Computed values

Compound, Symmetry, System, Method, Remark, Result, measured
Li₂IrReO₆, R3, -, mBJ, -, computed widest band gap in the vicinity of the Fermi level 0.453 eV; computed energy separation between the highest filled and lowest empty states 0.453 eV, -
zinc-blende beryllium sulphide, F4̄3m, -, SCAN, doubtful: it includes the strain energy of another functional's geometry, E_f -1.3 eV/atom, formation enthalpy = -238 kJ/mol (298 K)
orthorhombic germanium monosulfide, -, -, rev-vdW-DF2, -, electron band mass 0.26 m₀, -
InGa₂PAs₂, Imm2, "(100) surface plane, 8.1 Å slab", WC, -, computed smallest valence-to-conduction band gap at the same k-point 1.237 eV, -
ZrTi₃Si₄, Pm, "vanadium replacing Ti (site 3 of 3), 8.33% V substitution", DFT (PBE), -, DOS within ~0.4 eV of EF 0.434 states/eV per atom, -
zinc-blende GaSb, F-43m, "(110) surface, 10.8 Å film", SCAN, -, ionization energy 4.6 eV, "ionisation energy = 4.76 eV (single crystal, (110) face, photoelectric threshold)"
CsKAgBiI₂Br₄, I4̄m2, -, PET-OMAD-S (machine-learned potential), -, atomic volume 37 Å^3/atom, -
Sn2GeSb6Te12, -, sheet, HSE06@PBE, -, ionization energy 5.1 eV, -
ZrTiGe₂Si₂, C2, "(100) surface plane, 10.9 Å slab", r2SCAN meta-GGA, -, vacuum work function 4.0 eV, -
Li2TaNbO6, C2, -, HSE06 hybrid DFT, -, computed band-gap energy 5.3 eV, -
Sb₄Se₃Te₂S, Pm, -, DFT-LDA, -, E_f -0.2 eV/atom, -
Cs₂CaZnBr₆, Fm3̄m, -, DFT (PBE), -, Voigt–Reuss–Hill shear modulus 10.53 GPa; Young's modulus E in the Hill approximation 27.46 GPa; C11 35.62 GPa; C12 17.13 GPa; C44 11.49 GPa, -
delafossite PdCoO₂, R3̄m, "(112̄0) surface plane, 5.6 Å slab", DFT (PBE), -, vacuum work function 4.6 eV, "PdCoO2 (R-3m): work function = 7.8 eV (single crystal, (0001) face, scanning tunnelling microscopy)"
Zr₅CN₄, C2/m, "(100) surface plane, 4.7 Å slab", DFT (PBEsol), -, average nearest-neighbor distance ⟨dNN⟩ 2.095 Å; z_max − z_min of the slab's atomic positions 3.312 Å; shortest interatomic distance 2.042 Å, -
Ge₃SnSi₂N₈, Pm, -, DFT (PBE), -, electron band mass 0.30 m₀, -
SnGe, P3m1, "neutral Ge vacancy (site 2 of 3), 24 atoms/cell", RPBE, doubtful, DOS within ~0.4 eV of EF 0.302 states/eV per atom, -